According to r²SCAN, ZnMoN2 in P63mc has a volume per atom of 10.5 Å3/atom.
At the r²SCAN level, MnFe3 in P4/mmm shows a volume per atom of 12.1 Å3/atom.
At the r2SCAN+U level, Ba7PbW16O48 in C2/m shows a volume per atom of 15.5 Å3/atom.
According to r²SCAN, B2O6PbSn in R-3 has a volume per atom of 12.1 Å3/atom.
According to r2SCAN+U, Cu7O48VY24 in P1 has a volume per atom of 12.9 Å3/atom.
At the r2SCANh level, ordered Ca4Ta5.5Nb0.5O19 in P2 shows a volume per atom of 13.6 Å3/atom.
At the r²SCAN level, B31CY8 in Imm2 (spin-restricted) shows a volume per atom of 10.0 Å3/atom.
At the r2SCAN+rVV10 level, O6SiSrTe in P312 shows a volume per atom of 12.7 Å3/atom.
According to r2SCAN+rVV10, PdRb2Se2 in Immm has a volume per atom of 28.8 Å3/atom.
According to r²SCAN, GaIrNb6 in Pm-3 has a volume per atom of 17.1 Å3/atom.
According to r2SCAN+rVV10, As4BeSi2Zn in I-4 has a volume per atom of 20.0 Å3/atom.
According to r²SCAN, RbPrZnSe3 in Cmcm has a volume per atom of 30.9 Å3/atom.
At the r²SCAN level, MoN2Sc in R-3m shows a volume per atom of 10.5 Å3/atom.
According to r2SCAN+U, Ca2O5W in P21/c has a volume per atom of 12.9 Å3/atom.
Experiment gives BaP2Zn2 (I4/mmm) a volume of 21.37 Å³/atom (diffraction). According to r²SCAN, ThCr2Si2-type BaP2Zn2 has a volume per atom of 21.3 Å3/atom.
According to r²SCAN, Ag2AlBSe4 in I-4 has a volume per atom of 21.9 Å3/atom.
Experiment gives Fe3N8Sr8 (C2/m) a volume of 18.96 Å³/atom (295 K, diffraction). According to r²SCAN, Fe3N8Sr8 in C2/m has a volume per atom of 18.8 Å3/atom.
Measurements on CaMgSiO4 (Pnma) find a volume of 12.20 Å³/atom (diffraction). According to r2SCAN+rVV10, monticellite (CaMgSiO4) in Pnma has a volume per atom of 12.0 Å3/atom.
At the r2SCAN+rVV10 level, Bi4Pb5 in C2/m shows a volume per atom of 31.2 Å3/atom.
At the r²SCAN level, ilmenite cadmium metastannate shows a volume per atom of 13.0 Å3/atom.
According to rev-vdW-DF2, Pt11S24Ti in R-3 has a volume per atom of 18.6 Å3/atom.
At the HSEsol level, PbSn3Te4 in Pm-3m shows a volume per atom of 31.7 Å3/atom.
According to HSE06+D3, lithium thioantimonate (Li3SbS4) in Pmn21 has a volume per atom of 20.4 Å3/atom.
Measurements on VB2 (P6/mmm) find a volume of 7.82 Å³/atom (diffraction). At the r²SCAN level, AlB2-type VB2 in P6/mmm shows a volume per atom of 7.8 Å3/atom.